DFT results

crystal  symmetry  case  theory  remark  result  measured
MnPd4  I4/m  -  r2SCAN  -  magnetization M 0.00 μB/atom  -
B-niobium(V) oxide  -  -  r2SCAN  -  volume 12.1 A^3/atom  volume 11.91 Å³/atom (diffraction)
ScHf2Ge3 (230) surface  Pnma  -  r2SCAN  -  workfunction 4.23 eV  -
Ti2IrPtGe2  P-4m2  -  r2SCAN  -  heat of formation -0.86 eV atom⁻¹  -
MgTa2N4  R-3  -  r2SCAN  -  heat of formation -1.21 eV atom⁻¹  -
MgNi2O4  P4122  -  r2SCAN+U  -  volume 9.9 A^3/atom  -
CuAl2SbTe2  I-4m2  (001) surface  r2SCAN+rVV10  -  ionisation energy 4.87 eV  -
CuZn2AlSe4  I-42m  -  HSE06  -  calculated lowest direct bandgap 2.19 eV; ρ_calc 4.95 g cm⁻³; ΔE vs. competing phases 1 meV per atom  -
Ca2Zr3O8  C2/m  -  HSE06  -  volume 13.6 A^3/atom  -
NbO-type molybdenum mononitride  -  -  PBEsol  -  volume 11.3 A^3/atom  MoN (P63mc): volume 10.01 Å³/atom (diffraction)
Zn3Te4 (10-4) surface  C2/c  slab: large  the study of adsorption in HSE06+D4 (starting from r2SCAN+rVV10's structures)  -  CO adsorption energy (HSE06+D4) -0.43 eV  -
cobalt(II) telluride  P4/nmm  -  r2SCAN+rVV10  -  shear modulus μ 24 GPa; elastic modulus 57 GPa  -
MgCd2As6O18  R-3m  -  r2SCAN+rVV10  -  volume 10.6 A^3/atom  -
Ca2MnO3  P-3m1  -  r2SCAN  -  ρ_calc 3.99 g cm⁻³; ΔE vs. competing phases 37 meV per atom; energy of cohesion 5.40 eV atom⁻¹  -
BiS2  C2/m  -  vdW-DF-cx  -  volume 23.3 A^3/atom  -
Ga4Al4GeSiSb4Te2  P222  -  r2SCAN+rVV10  -  ρ_calc 4.64 g cm⁻³; energy of cohesion 3.47 eV atom⁻¹  -
PdInSe2  R-3m  -  r2SCAN  -  magnetization M 0.00 μB/atom  -
BeZnAl2As2Te2  P-421m  Zn on Al's site  a hydrogen-like model (on r2SCAN's band mass)  a hydrogen-like estimate  energy of the defect's acceptor level (E_VBM = 0) 0.09 eV; ionization energy of the deepest defect level, measured from the nearer band edge 0.09 eV  -
Li23Zr12N23  P31m  neutral N vacancy, N-rich chemical potentials  r2SCAN  -  formation enthalpy 4.24 eV  -
Cu2HgGeTeSe3  Cm  -  HSE06  -  calculated lowest direct bandgap 0.46 eV; calculated band gap including spin-orbit coupling 0.34 eV  -
HoWO4Cl  C2/m  -  HSE06  4f levels left out  calculated band gap 4.46 eV  -
ordered In0.5Al0.5S  C2/c  -  r2SCAN  -  ρ_calc 3.36 g cm⁻³; ΔE vs. competing phases 67 meV per atom; energy of cohesion 3.92 eV atom⁻¹  -
Ti2BC (010) surface  Cmcm  slab: large  r2SCAN  -  energy of fluorine adsorption with the regularized-restored SCAN (r²SCAN) functional -2.51 eV  -
ordered Mg0.25Cd0.75Te (100) surface  Amm2  -  r2SCAN+rVV10  -  CBM depth below vacuum (semi-local functional) 4.12 eV; semilocal IP 5.65 eV  -
Zr2Ag2Al  P4/mbm  (310) surface  r2SCAN  -  surface energy per unit area 1.53 J m-2  -
TiTaVCo3Sn2Bi  Cm  (010) surface, no spin  PBEsol  -  surface energy per unit area 2.10 J m-2  -
Th3P4-type La3Se4  -  -  r2SCAN  -  volume 26.9 A^3/atom  volume 26.56 Å³/atom (diffraction)
TmAgSe2  P-42_1m  -  HSE06 with spin-orbit coupling where it matters, averaged at 300 K, over all directions  without spin-orbit coupling  ⟨m_h*⟩ (HSE06) 0.51 m_0  -
AgCdBeBS4  I-4  -  HSE06  -  calculated lowest direct bandgap 3.49 eV  -
MnFe6Co4Al  Pmm2  -  r2SCAN  -  heat of formation -0.20 eV atom⁻¹  -
Sc6B8NF  P3m1  -  r2SCAN  -  surface energy weighted by Wulff facet area fractions 1.05 J m-2; fraction of the Wulff shape covered by the predominant {hkl} family 70 %; particle flatness (Wulff model) 4.68; elongation of the equilibrium crystal habit 1; ECS sphericity 0.64; ΔE_f (5 nm particle) -1.139 eV atom⁻¹  -
InSbSe3  P2_1/m  -  r2SCAN+rVV10  -  shear modulus μ 17 GPa; elastic modulus 45 GPa  -